Simulation summary

## moganite (silicon dioxide) (space group C2/c), (001) facet, film 3.4 angstroms in thickness
PBEsol results
surface energy: 0.86 J/m^2
expt.: SiO2 (amorphous, fused silica): mean surface energy 0.3 J/m² (approximate, solid-vapour)

## orthorhombic MgSiN2 (space group Pna21), (010) surface, 13.0 Å film
LDA results
remark: doubtful: it includes the strain energy of another functional's geometry
surface energy: 2.34 J/m^2

## monoclinic CuInSSe (space group Cc)
PET-OMat-S (machine-learned potential) results
lowest Γ-point phonon frequency excluding acoustic modes (imaginary reported as negative): 59.71 cm-1

## orthorhombic Nb₂CN (space group Amm2)
r²SCAN results
lattice constant a: 5.722 angstrom
b lattice parameter: 3.006 angstrom
c-axis lattice parameter: 15.60 angstrom
D_calc: 7.866 g cm⁻³
average nearest-neighbor distance ⟨dNN⟩: 2.231 angstrom
avg. distance from C to its 6 NNs: 2.244 angstrom

## hexagonal Sr₂Sc₂CAs₂ (space group P6̄m2)
PBE results
density of states within about 0.4 eV of the Fermi energy: 0.348 states/eV per atom

## Ti4CN3 (space group P4/mmm), neutral N vacancy (site 2 of 2), 32-atom cell, from the pure elements
SevenNet-0 (machine-learned potential) results
E_form: 2.92 eV

## cubic Al₄AsP₃ (space group P4̄3m)
PBE results
remark: doubtful: it includes the strain energy of another functional's geometry
E_mix (ref. AlAs and AlP, both F4̄3m): 6.992 meV atom⁻¹

## wurtzite boron monophosphide, (101̄0) facet, film 11.0 angstroms in thickness
HSE06+D3(BJ) results
theoretical minimum vertical band gap: 2.309 eV
expt.: BP (F-43m): smallest direct gap 4.25 eV (film, photo- and electroreflectance)

## monoclinic MoSi₃C₄ (space group Cm), Si_C× (site 8 of 8), cell size N_atoms = 32
r²SCAN results
density of states within about 0.4 eV of the Fermi energy: 0.183 states/eV per atom

## orthorhombic TiIrO₄ (space group Cmmm), (010) facet, film 12.9 angstroms in thickness
PBEsol results
surface energy: 0.96 J/m^2

## tetragonal BaSrZr₂O₆ (space group P4/mmm)
PBEsol results
V/N: 14.4 Å^3/atom

## TaIrTe4 (space group Pmn21), sheet, 2 layers
r²SCAN+D3(BJ) results
energy of cleavage: 0.44 J/m^2

## trigonal AlBN₂ (space group P3m1), (112̄0) facet, film 7.1 angstroms in thickness
vdW-DF-cx results
electron affinity: 2.92 eV

## rhombohedral LuScSbBi (space group R3m), (112̄0) facet, film 8.6 angstroms in thickness
PBE results
average nearest-neighbor distance ⟨dNN⟩: 2.933 angstrom
film thickness measured between the outermost atomic centers: 7.024 angstrom
shortest interatomic distance d_min: 2.844 angstrom

## tetragonal CoNi₂Cu (space group P4mm), (110) facet, film 5.3 angstroms in thickness
PBE results
density of states within about 0.2 eV of the Fermi energy: 1.459 states/eV per atom
spin polarization near EF: -74.33 %
largest atomic spin magnetic moment: 1.879 μB

## wolframite indium orthoniobate, (001) facet, film 7.8 angstroms in thickness
PBE results
average nearest-neighbor distance ⟨dNN⟩: 1.942 angstrom
film thickness measured between the outermost atomic centers: 6.898 angstrom
shortest interatomic distance d_min: 1.816 angstrom

## tetragonal CsKSn₄Cl₁₀ (space group I422)
r²SCAN results
V/N: 30.1 Å^3/atom

## CdSc2O4 (space group Fd-3m), neutral Sc-on-Cd antisite, 28-atom cell, from the pure elements
LDA results
remark: doubtful: it includes the strain energy of another functional's geometry
E_form: -3.95 eV

## cinnabar-type mercuric telluride
PBE results
lattice constant a: 4.760 angstrom
c-axis lattice parameter: 10.43 angstrom
D_calc: 7.988 g cm⁻³
average nearest-neighbor distance ⟨dNN⟩: 2.731 angstrom
shortest interatomic distance d_min: 2.731 angstrom
expt.: HgTe (F-43m): density 8.079 g/cm³ (single crystal, 290 K)

## SrCaCd2 (space group Fm-3m)
LDA results
theoretical energy band gap: 0.00 eV

## monoclinic Al₈P₃As₂Sb₃ (space group Pm)
PET-OMAD-S (machine-learned potential) results
V/N: 24.0 Å^3/atom

## TiSi2 (space group P21/m)
AM05 results
density of states within about 0.4 eV of the Fermi energy: 0.278 states/eV per atom

## HfSSe, two-dimensional crystal
PW91 results
electron affinity: 5.10 eV

## monoclinic Ge₂SiN₄ (space group Cc), V_Ge× (site 1 of 2), cell size N_atoms = 28
HSE03 results
theoretical largest gap near EF: 1.398 eV
theoretical HOMO-LUMO gap: 1.240 eV
M_tot per cell: 4 μB
largest atomic spin magnetic moment: 0.587 μB